Calculated properties

At the r²SCAN level, ordered Al0.5In0.5BSb2 (space group P-4m2, no. 115) (2:2 superlattice) shows a volume of 24.8 Å³/atom.

At the GGA-PBEsol level, Zr2CN (space group P-3m1) (3 + 3 superlattice) shows a volume of 12.3 Å³/atom.

At the GGA-PBE level, ordered InP0.5As0.5 (space group Pmn21, no. 31) shows a volume of 28.0 Å³/atom.

According to PET-OMat-S (machine-learned potential), wurtzite indium antimonide has a volume of 36.5 Å³/atom. In the lab, InSb (F-43m) shows a volume of 33.85 Å³/atom (diffraction).

At the GGA-PBEsol level, ordered Mg0.5Zn0.5S (space group P3m1, no. 156) shows a volume of 20.9 Å³/atom.

According to LDA, CoCuP4 (space group P-1, no. 2) has a volume of 13.9 Å³/atom.

According to GGA-PBE, Ru2NiPtGeSi3 (space group Pm) (1 + 1 superlattice) has a volume of 14.1 Å³/atom.

At the SevenNet-l3i5 (machine-learned potential) level, Zr4H7O (space group P-43m, no. 215) shows a volume of 9.9 Å³/atom.

At the r²SCAN level, CsSnP (space group P63mc) shows a volume of 33.9 Å³/atom.

At the GGA-PBEsol level, ordered Sn0.125Ge0.125Si0.75 (space group P3m1, no. 156) (1:1 superlattice) shows a volume of 21.9 Å³/atom.

At the PET-OMat-S (machine-learned potential) level, ordered In0.5Al0.25Ga0.25Sb (space group R3m, no. 160) (2:2 superlattice) shows a volume of 33.3 Å³/atom.

According to GGA-PBE, HfTiZr2N4 (space group P-6m2) (1 + 1 superlattice) has a volume of 11.4 Å³/atom.